Computed values

DFT-HSE06 predicts that K4Cu2AsSb (No. 38) (-3% [100] uniaxial strain, lateral dimensions fixed) has a computed minimum direct band gap of 2.006 eV and a m_h* (harmonic average over directions) of 1.518 m₀. HSE06+D3 predicts that P2TeS8 (No. 12) has a computed minimum direct band gap of 1.782 eV. DFT-HSE06 predicts that LaSF (P4/nmm) (+1% biaxial strain in the (001) plane) has a computed minimum direct band gap of 2.281 eV. As measured, unstrained LaSF (P4/nmm) has a band gap of 2.71 eV (powder, diffuse reflectance). DFT-PBEsol gives ScInS2 (No. 194) (+1% (10-10) biaxial strain) a computed minimum direct band gap of 1.246 eV. GW (G0W0@r²SCAN) predicts that C10H10Br6IN2P (No. 12) (at 3 gigapascals) has a computed minimum direct band gap of 2.289 eV. HLE16 predicts that W3S2Se4 (No. 156) (+0.5% uniaxial deformation along [11-20]) has a computed minimum direct band gap of 0.480 eV. HSE06@PBE predicts that BaCdAsF (No. 129) has a computed minimum direct band gap of 1.639 eV. DFT-HSE06 gives Pb2ZnSn3S6 (No. 12) a computed minimum direct band gap of 0.735 eV and a median photon energy of the optical transitions of 3.166 eV. r²SCAN+SOC predicts that Ga4AlBAs4Sb2 (Cm) has a computed minimum direct band gap of 0.633 eV. DFT-r2SCAN predicts that CdHg3BeTe5 (No. 160) (remark: doubtful: the gap is so narrow that the bands may be crossed or inverted) has a computed minimum direct band gap of 0.134 eV. HSE06+D3 predicts that RuO4 (No. 15) (-2% (001) biaxial strain) has a computed minimum direct band gap of 3.901 eV, an elastic strain energy of 1.644 meV atom⁻¹ and an average of the two in-plane principal stresses (tension taken as positive) of -0.511 GPa. B3LYP predicts that B2Cl3I3 (No. 174) (at 0.5 gigapascals) has a computed minimum direct band gap of 4.236 eV. DFT-HSE06 predicts that Pb6S5Se (No. 12) (-1.6% uniaxial deformation along [100]) has a computed minimum direct band gap of 0.847 eV, an elastic strain energy of 1.478 meV atom⁻¹ and a uniaxial stress (tension positive) of -1.046 GPa. HSE06+D3 gives MoSe2 (No. 187) (at 1 gigapascals) a computed minimum direct band gap of 2.007 eV and a m_h* (harmonic average over directions) of 0.956 m₀. In the lab, MoSe2 (P63/mmc) shows a hole mass of 0.6 m_e (monolayer, 80 K, micro-ARPES). In the lab, MoSe2 (P63/mmc) at ambient pressure shows a smallest direct gap of 1.42 eV (bulk). GW (G0W0@PBE) gives ZrGeO4 (No. 65) a computed minimum direct band gap of 2.838 eV. DFT-r2SCAN gives NaLi2Rh3O6 (No. 148) a computed minimum direct band gap of 1.826 eV. r²SCAN+rVV10 gives SnGeO3 (R-3) (+2% uniaxial strain along [11-20]) a computed minimum direct band gap of 3.264 eV. CAM-B3LYP predicts that Cd3Hg4SSe6 (Cm) has a computed minimum direct band gap of 2.769 eV. DFT-HSE06 gives Fe4TiSi3 (No. 123) (+1% (001) biaxial strain) a computed minimum direct band gap of 1.064 eV. GLLB-SC gives Cd4GeSiO8 (P2/m) (+2.4% biaxial strain in the (010) plane, other dimensions held) a computed minimum direct band gap of 1.999 eV. r²SCAN+D3(BJ) predicts that Al4SeS3 (No. 8) has a computed minimum direct band gap of 1.588 eV. DFT-HSE06 predicts that Na2CrO4 (R-3) has a computed minimum direct band gap of 4.414 eV. DFT-HSE06 gives CaSn4Se5 (No. 166) (+2.4% [0001]/[11-20] shear strain) a computed minimum direct band gap of 0.219 eV, an elastic strain energy of 1.910 meV atom⁻¹ and a τ_shear of 1.093 GPa. DFT-HSE06 gives Be2SnPbAs4 (No. 82) (at 3 gigapascals) a computed minimum direct band gap of 0.872 eV.